First-principles data

Calculations on cubic La2Pu2O7 [Fd-3m, No. 227] with HSE yield a calculated E_g^dir of 2.96 eV.

Calculations on CsLiUP2S8 [R-3c] with HSE yield a calculated E_g^dir of 2.72 eV.

Calculations on cubic Li4Al3Ge3O12Cl [P-43n, No. 218] with HSE yield a calculated E_g^dir of 5.93 eV and a calculated band gap with SOC of 5.89 eV.

Calculations on monoclinic Sr2Zn3F10 [C2/m, No. 12] with HSE yield a calculated E_g^dir of 6.83 eV and a calculated band gap with SOC of 6.79 eV.

Calculations on MgNbO3F [C2/m] with HSE yield a calculated E_g^dir of 6.08 eV and a calculated band gap with SOC of 6.02 eV.

With HSE, we obtain for triclinic C38H34N6 [P-1, No. 2] a calculated E_g^dir of 2.02 eV and a calculated band gap with SOC of 2.00 eV.

Calculations on trigonal LiAgPtF6 [P-31c, No. 163] with HSE yield a calculated E_g^dir of 3.60 eV, a calculated band gap with SOC of 3.57 eV and a calculated minimum vertical band gap in the presence of SOC of 3.60 eV.

With HSE, we obtain for tetragonal Fr2CaBr4 [I4/mmm, No. 139] a calculated E_g^dir of 5.41 eV, a calculated band gap with SOC of 5.19 eV and a calculated minimum vertical band gap in the presence of SOC of 5.19 eV.

With HSE, we obtain for BaCuBS3 [C2/m] a calculated E_g^dir of 2.12 eV and a calculated band gap with SOC of 2.09 eV.

With HSE, we obtain for tetragonal SrZnAsF [P4/nmm, No. 129] a calculated E_g^dir of 1.51 eV and a calculated band gap with SOC of 1.43 eV.

Calculations on monoclinic KInP [C2/m, No. 12] with r2SCAN+rVV10 yield a calculated E_g^dir of 1.24 eV.

Calculations on Rb2HgNiF6 [Fm-3m] with HSE yield a calculated E_g^dir of 3.52 eV and a calculated band gap with SOC of 3.47 eV.

With GW (G0W0 from r2SCAN), we obtain for Sr4BiSbO [I4mm] a calculated E_g^dir of 2.15 eV, a quasiparticle weight at the valence band maximum of 0.77, a Z(CBM) of 0.79, a calculated band gap with SOC of 1.64 eV and a calculated minimum vertical band gap in the presence of SOC of 1.77 eV.

With r²SCAN, we obtain for cubic NaIn5S8 [F-43m, No. 216] a calculated E_g^dir of 0.96 eV. When NaIn5S8 (alloy, Fd-3m) is measured, the band gap is 2.4 eV (optical gap).

With HSE, we obtain for triclinic BaAuS6 [P-1, No. 2] a calculated E_g^dir of 0.84 eV and a calculated band gap with SOC of 0.59 eV.

Calculations on tetragonal Rb2NpF8 [I4/mmm, No. 139] with r²SCAN yield a calculated E_g^dir of 0.90 eV and a calculated band gap with SOC of 0.69 eV.